Simulation summary

| Formula | Space group | Case | Theory | Remark | Volume per atom [Å^3/atom] | experiment |
|---|---|---|---|---|---|---|
| Na3CuO3 | P42/mnm | -0.75% biaxial strain in the (110) plane | PBEsol | - | 13.2 | unstrained Na3CuO3 (Cmce): volume = 12.85 Å³/atom (diffraction) |
| AlScAs$_2$ | P3m1 | - | r²SCAN | - | 25.7 | - |
| ordered Ge$_{0.5}$Si$_{2.5}$N$_4$ | Pm | - | PET-MAD-S 1.6 (machine-learned potential) | - | 10.7 | - |
| AgNaClI | R3m | at a pressure of 2 GPa | PBE | - | 25.7 | - |
| WNbCa$_2$O$_6$ | P4/m | at a pressure of 8 GPa | PET-OMat-S (machine-learned potential) | - | 12.4 | - |
| AlGaNP | R3m | - | PET-OMat-S (machine-learned potential) | - | 15.9 | - |
| ZnCdMg$_2$Te$_4$ | Pm | ordered, space group Pm, 46% unlike pairs | PET-OMAD-S (machine-learned potential) | - | 32.2 | - |
| W$_7$Ta | P2/m | -2.25% uniaxial deformation along [001] | PET-OMat-S (machine-learned potential) | - | 16.2 | - |
| Ba3HfPb2O9 | P4/mmm | - | PBEsol | - | 15.3 | - |
| ordered NiGe$_{0.5}$Si$_{0.5}$ | Pmm2 | +2% uniaxial deformation along [100] | r²SCAN | - | 12.2 | - |
| ordered Mg$_{0.5}$Zn$_{0.5}$O | P$\bar{4}$m2 | at a pressure of 5 GPa | rigid-ion Morse (force field) | - | 11.5 | - |
| Ti$_2$PbBaO$_6$ | I4mm | - | PBEsol | doubtful: it relaxed to a cell whose proportions differ from the given one's by over 8% | 12.8 | - |
| NiPdSi$_2$ | P2$_1$/m | +0.75% biaxial strain parallel to (001) | PET-OMat-S (machine-learned potential) | - | 13.8 | - |
| ZnCdCs$_2$O$_3$ | Pc | +1% biaxial strain parallel to (100) | PBEsol | - | 18.6 | - |
| ordered Cs$_{0.75}$Rb$_{0.25}$Cl | Cmmm | ordered, space group Cmmm, 33% unlike pairs | PBE | - | 35.9 | - |
| ordered Si$_{0.75}$Ge$_{0.25}$O$_2$ | C2 | - | MACE-MPA-0+D3(BJ) (machine-learned potential) | - | 14.3 | - |
| zinc-blende beryllium selenide | - | - | PET-OMAD-S (machine-learned potential) | - | 16.9 | - |
| Pt2Ge | P63/mmc | at 5 GPa | PET-OMAD-S (machine-learned potential) | - | 14.8 | - |
| NiSbTe$_4$ | P2/m | +1.6% uniaxial deformation along [100] | PBE+D3(BJ) | - | 26.0 | - |
| WNi | Pmm2 | - | PET-OMat-S (machine-learned potential) | - | 13.5 | - |
| ordered Zr$_{0.5}$Ti$_{0.5}$O$_2$ | I4$_1$/amd | - | BLYP | - | 12.9 | - |
| CsCl-type GaCo | - | -1.2% uniaxial deformation along [110] | AM05 | - | 11.5 | unstrained GaCo (Pm-3m): volume = 11.98 Å³/atom (diffraction) |
| Pd$_2$BaPAs | P4/mmm | - | PBE | - | 22.1 | - |
| Ru$_2$CeSi$_2$ | I4/mmm | - | PET-OMat-S (machine-learned potential) | - | 17.1 | volume = 17.15 Å³/atom (diffraction) |